Mg3O12Si4 (space group Cc) by G0W0 from r²SCAN → bandgap calculated with G0W0 7.74 eV
GaInO5Sn (space group P2/m) by HSE06 hybrid DFT → computed minimum direct energy gap 3.29 eV, density 6.22 g/cc, E_compound − E_competing phases 9 meV/atom
(112)-oriented AlPt6Sn surface (space group P4/mmm) by RPBE (remark: on (112), nearest to Al and Pt) → Ea(H2O(g) dissociative adsorption, RPBE) 0.28 eV, DFT-RPBE H2O dissociation barrier relative to the adsorbed molecule 0.53 eV, RPBE transition-state energy for H2O dissociation 0.28 eV, RPBE dissociative adsorption energy of H2O (adjacent fragments) -0.24 eV
(101)-oriented Ge3Pb surface (space group P-4m2) by r²SCAN+rVV10 → γ_surf 0.69 J m⁻²
N5Nb4 (space group I4/m) by r²SCAN+rVV10 → elongation of the equilibrium crystal shape 1, ECS flatness 1.04, area fraction of the dominant facet family in the Wulff shape 56 %, ⟨γ⟩_Wulff 1.747 J m⁻², E_form (5 nm NP) -1.127 eV per atom, sphericity of the Wulff shape 0.84
H3ISr2 (space group P-3m1) by r²SCAN+rVV10 → V/N 19.5 A^3/atom
Al4Cu7Ga (space group C2/m) by r2SCAN meta-GGA (remark: with most of the surface rearranged) → ⟨γ⟩_Wulff 1.419 J m⁻², area fraction of the dominant facet family in the Wulff shape 13 %, ECS flatness 1.09, elongation of the equilibrium crystal shape 1.02, sphericity of the Wulff shape 0.96, E_form (5 nm NP) -0.006 eV per atom
Y7InCr8Te8O48 (space group P-1) by r²SCAN+U → formation energy -2.33 eV per atom
(001)-oriented Cu3Nb2O8 surface (space group P-1) by r2SCAN meta-GGA → IP 6.93 eV
Ga2TiO5 (space group Cmcm) by the study of doping limits (r²SCAN, against HSE06's band edges) → n-type doping limit below the conduction band minimum 0.64 eV, Fermi-level limit for hole doping, measured upward from the top of the valence band 2.46 eV
Mg2CdTe3 (space group Cc), (13-3) surface by r²SCAN+rVV10 → γ_surf 0.44 J m⁻²
CdCu2GeSTe3 (space group Cm) by HSE06+D3 → computed energy band gap 0.90 eV
CLa2Se (space group R-3m) by HSE06 hybrid DFT → computed minimum direct energy gap 0.34 eV, computed electronic band gap Eg with SOC included 0.26 eV, density 6.21 g/cc, E_compound − E_competing phases 63 meV/atom
zirconium(I) bromide (space group Fm-3m), NSP calculation by r2SCAN meta-GGA → formation energy 0.05 eV per atom
AlCNSi (space group P3m1), S interstitial (S_i) by the study of a defect (r²SCAN, against HSE06's band edges) → defect formation energy at mid-gap under the most favorable growth conditions 7.07 eV, interstitial formation energy at mid-gap (elemental reference) 5.97 eV
BiPd (space group P63/mmc) by r²SCAN+rVV10 → density 11.75 g/cc, E_compound − E_competing phases -44 meV/atom, E_coh per atom 3.80 eV per atom, electronic density of states at the Fermi level N(EF) 0.42 per eV per atom; vs lab value: density = 11.88 g/cm³ (sobolevskite, X-ray density)
chromium antimonate (space group Cmmm) by r²SCAN+U → free energy of adsorption ΔG_ads of OH 1.04 eV, OER overpotential 0.46 V, Gibbs free energy change for converting adsorbed OH to adsorbed O 1.09 eV, distance of the descriptor ΔG(*O) − ΔG(*OH) from 1.6 eV 0.51 eV
(100)-oriented Ca3Ge3In2 surface (space group Pnma) by r2SCAN meta-GGA → γ_surf 0.71 J m⁻²
CaCdO2 (space group Pnma) by HSE06 hybrid DFT → computed energy band gap 2.87 eV; vs lab value: Cd0.5Ca0.5O (alloy, Fm-3m): optical gap = 2.83 eV
(001)-oriented Au2Ba3Cu surface (space group Pnma) by r²SCAN+rVV10 → γ_surf 0.57 J m⁻²
Cd2CuGaS3Se (space group Cm) by r2SCAN meta-GGA → bulk modulus B 67 GPa
(301)-oriented CoPt8 surface (space group I4/mmm) by RPBE (remark: on (301), next to Pt) → Ea(CH4(g) dissociative adsorption, RPBE) 1.07 eV, RPBE transition-state energy for CH4 dissociation 1.07 eV, RPBE dissociative adsorption energy of CH4 (adjacent fragments) 0.44 eV
Ba3CuZn3 (space group Imm2) by r²SCAN+rVV10 → computed energy band gap 0.00 eV
O3SrZn2 (space group Immm) by a hybrid's calculation of manganese's light (HSE06 ΔSCF on r²SCAN+U's structure, scaled to measurement) → emission energy Eem of Mn²⁺ 1.536 eV